Calculated properties

Compound, Symmetry, Case, Method, Remark, Result, experiment
Ge4SSeTe2, Pm, -, PBE, doubtful: the gap is so narrow that the bands may be inverted, electron effective mass 0.31 m_e, -
2H epsilon-gallium selenide, -, -, LDA, -, volume 24 Å³/atom, volume = 24.14 Å³/atom (diffraction)
tetragonal Hf1 O6 Sr2 Ti1, #123, -, LDA, -, electron effective mass 0.58 m_e, -
InBP2, P-4m2, +1% biaxial strain in the (001) plane, PBE, -, "energy relative to the unstrained cell 1.596 meV/atom; mean in-plane stress, positive in tension 1.567 GPa", -
rhombohedral Ag1 Zr1, #166, -, rVV10, -, formation energy 0.1 eV/atom, -
orthorhombic Ni1 Pt1 Si2, #31, biaxially strained by -1.2% in the (010) plane, PET-OMAD-S (machine-learned potential), -, volume 13 Å³/atom, -
MnFe5Co, Cm, "+1.5% biaxial strain in the (100) plane, other dimensions held", SevenNet-l3i5 (machine-learned potential), -, "energy relative to the unstrained cell 6.202 meV/atom; mean in-plane stress, positive in tension 5.681 GPa", -
Cd2SSe, Cm, +1.5% shear strain between [100] and [010], PET-MAD-S 1.6 (machine-learned potential), -, energy relative to the unstrained cell 0.285 meV/atom; shear stress 0.215 GPa, -
trigonal Cs1 I2 Li1, #164, -, PBE, -, volume 41 Å³/atom, -
tetragonal O2 Sn1 Zn1, #99, -, optB88-vdW, doubtful: the cell is unstable against strain in DFT, shear modulus (Hill average) 17.16 GPa; Young's modulus (Hill average) 45.68 GPa; elastic constant C11 108.2 GPa; elastic constant C12 96.98 GPa; elastic constant C13 23.48 GPa; elastic constant C33 31.15 GPa, -
tetragonal Br1 In3 O4, #123, at a pressure of 16 GPa, PBEsol, doubtful, density of states within about 0.2 eV of the Fermi level 0.273 states/eV per atom, -
triclinic Cd1 Ni5 O8, #1, -, PBE+U, -, largest spin moment on one atom 1.820 μB, -
Hf4WSi5, R-3m, -, MACE-MPA-0 (machine-learned potential), -, bulk modulus 118 GPa, -
rhombohedral Ga6 In1 Sb7, #160, -, PBE, -, volume 31 Å³/atom, -
orthorhombic Ag1 Al8 Cu1 Ni2 Pt4, #44, biaxially strained by +3% in the (001) plane, PBE, -, "density of states within about 0.4 eV of the Fermi level 0.303 states/eV per atom; mean in-plane stress, positive in tension 3.631 GPa", -
tetragonal Fe1 Pd1 Pt2, #123, -, PET-OMat-S (machine-learned potential), not the ground state, volume 15 Å³/atom, -
ceria (CeO2), -, -, vdW-DF-cx+U, -, Poisson's ratio (Hill average) 0.318; longitudinal speed of sound in a polycrystal 6.591 km/s; transverse speed of sound in a polycrystal 3.407 km/s; elastic Debye temperature 476.5 K, "Poisson's ratio = 0.3 (fluorite), longitudinal speed of sound = 6.357 km/s (cubic fluorite, ceramic, ultrasonic time of flight in Paris-Edinburgh press), transverse speed of sound = 3.39 km/s (cubic fluorite, ceramic, ultrasonic time of flight in Paris-Edinburgh press), Debye temperature = 455 K (polycrystal, calorimetric, T^3 term of the heat capacity below 10 K)"
B2 cobalt aluminide, #221, under uniaxial strain of +0.75% in the [001] direction, PW91, -, density of states within about 0.2 eV of the Fermi level 0.414 states/eV per atom, -
monoclinic Co1 Ni1 Sb6, #12, "+2% (001) biaxial strain, out-of-plane dimension fixed", PBEsol, -, "density of states within about 0.4 eV of the Fermi level 0.417 states/eV per atom; energy relative to the unstrained cell 11.72 meV/atom; mean in-plane stress, positive in tension 3.641 GPa", -
clinopyroxene magnesium metagermanate, #15, -, PBE, -, theoretical smallest direct gap 2.567 eV, "MgGeO3 (Pbca): optical gap = 5.68 eV (polycrystal, 295 K, diffuse reflectance)"
monoclinic Pd2 Si4 W3, #12, -, r²SCAN, -, mean distance from the Pd site to its 14 nearest neighbours 2.839 Å, -
elpasolite cesium sodium indium chloride, -, biaxially strained by -1.6% in the (001) plane, PBEsol, -, density 3.626 g/cm³; mean distance to the nearest neighbour 2.751 Å; shortest distance from Cl to its first shell of neighbours 2.496 Å; longest distance from Cl to its first shell of neighbours 2.768 Å; strain normal to the (001) plane 0.865 %, -
orthorhombic barium chloride (BaCl2), #62, biaxially strained by -1.2% in the (001) plane, PET-OMAD-S+D3(BJ) (machine-learned potential), -, volume 27 Å³/atom, unstrained BaCl2 (Pnma): volume = 29.24 Å³/atom (diffraction)
hexagonal InGaO3, #194, at a pressure of 3 GPa, r²SCAN, -, theoretical band gap 2.3 eV, "InGaO3 (β-Ga2O3 type, C2/m) at ambient pressure: band gap = 3.3 eV (approximate)"